{"formula": "Au3V", "sg": "I4/mmm", "xc": "optPBE-vdW", "remark": "not the ground state", "density of states within about 0.2 eV of the Fermi level [states/eV per atom]": 1.097, "mean Fermi velocity [10⁵ m/s]": 2.394, "spin polarisation near the Fermi level [%]": 53.92, "largest spin moment on one atom [μB]": 2.184}
{"formula": "LaNi2P2", "sg": "I4/mmm", "xc": "AM05", "volume [Å³ per atom]": 14.8, "observed": "volume 15.47 Å³/atom (diffraction)"}